Task: estimate the MS2 result for BaTe (Pm-3m).
Answer: cell volume per atom 37.5 Å³ per atom
As measured, BaTe (Fm-3m) has a volume of 42.62 Å³/atom (diffraction).

Q: What does HSE06 give for trigonal ZrTiMoN$_3$ (P312)?
A: The cell volume per atom is 10.5 Å³ per atom.

Task: estimate the PET-OMat-S (machine-learned potential) result for cubic CsNa$_2$Bi (Fm$\bar{3}$m).
Answer: cell volume per atom 35.8 Å³ per atom

Q: What does optB88-vdW give for RhPt3 (I4/mmm)?
A: The cell volume per atom is 15.4 Å³ per atom.

Task: estimate the PET-OMat-S (machine-learned potential) result for trigonal Ge$_3$SeTe$_2$ (P3m1) (+1.2% biaxial strain in the (0001) plane).
Answer: cell volume per atom 27.0 Å³ per atom

Task: estimate the MACE-MPA-0 (machine-learned potential) result for orthorhombic BaCaAg$_4$Sn$_4$ (Cmmm).
Answer: cell volume per atom 26.4 Å³ per atom

Q: What does PBEsol give for monoclinic CdPb3SSeTe2 (Cm)?
A: The cell volume per atom is 30.2 Å³ per atom.

Q: What does PBEsol+D3(BJ) give for SrMg2Bi2 (Fmmm)?
A: The cell volume per atom is 28.6 Å³ per atom.

Q: What does LDA give for trigonal SrMg$_2$H$_6$ (P$\bar{3}$1m) (-1.5% biaxial strain in the (11-20) plane)?
A: The cell volume per atom is 12.1 Å³ per atom.

Task: estimate the PBEsol result for hexagonal TaSnSe$_2$ (P$\bar{6}$m2) (-2.25% uniaxial strain along [1-100]).
Answer: cell volume per atom 22.6 Å³ per atom

Task: estimate the PBEsol result for monoclinic Sr$_4$As$_2$ClBr (P2/m) (-1% biaxial strain in the (100) plane).
Answer: cell volume per atom 30.7 Å³ per atom

Task: estimate the HSE06+D3 result for CdI2-type SiS$_2$ (+3% biaxial strain in the (0001) plane).
Answer: cell volume per atom 19.2 Å³ per atom
In the lab, unstrained SiS2 (I-42d) shows a volume of 21.34 Å³/atom (diffraction).

Task: estimate the PBEsol result for monoclinic BaSe$_3$ (Pc).
Answer: cell volume per atom 30.3 Å³ per atom
In the lab, BaSe3 (P-421m) shows a volume of 28.15 Å³/atom (diffraction).

Q: What does HSE06 give for rhombohedral Al$_3$BSb$_4$ (R3m)?
A: The cell volume per atom is 26.5 Å³ per atom.

Task: estimate the PBEsol result for ZrTiPd (P4/nmm).
Answer: cell volume per atom 17.5 Å³ per atom

Task: estimate the rVV10 result for tetragonal NbSiSe (P4/nmm).
Answer: cell volume per atom 19.1 Å³ per atom

Task: estimate the PBEsol result for rhombohedral CaGeIn$_4$O$_8$ (R3m).
Answer: cell volume per atom 13.8 Å³ per atom

Task: estimate the PET-OMAD-S+D3(BJ) (machine-learned potential) result for 3R-WSe$_2$ (R3m) (+0.5% biaxial strain in the (0001) plane).
Answer: cell volume per atom 18.9 Å³ per atom
In experiments on unstrained WSe2 (P63/mmc), the volume is 20.15 Å³/atom (diffraction).

Q: What does r²SCAN+rVV10 give for hexagonal LaPd$_2$Al$_3$ (P6/mmm)?
A: The cell volume per atom is 18.4 Å³ per atom.
When it is measured, the volume is 18.51 Å³/atom (diffraction).

Q: What does r2SCAN give for Sr2Y2LiAgSe6 (Amm2)?
A: The cell volume per atom is 25.5 Å³ per atom.

Task: estimate the rMS-RPBEl result for Hf2WSi6 (C222).
Answer: cell volume per atom 15.0 Å³ per atom

Q: What does HSE06+D3 give for tetragonal MgSnO$_2$ (I4mm) (-0.5% biaxial strain in the (100) plane)?
A: The cell volume per atom is 16.6 Å³ per atom.

Q: What does rVV10 give for rhombohedral ScBi$_3$Se$_6$ (R3m)?
A: The cell volume per atom is 28.7 Å³ per atom.

Q: What does PBEsol give for Hg2Zn3S2Te3 (R3m)?
A: The cell volume per atom is 26.8 Å³ per atom.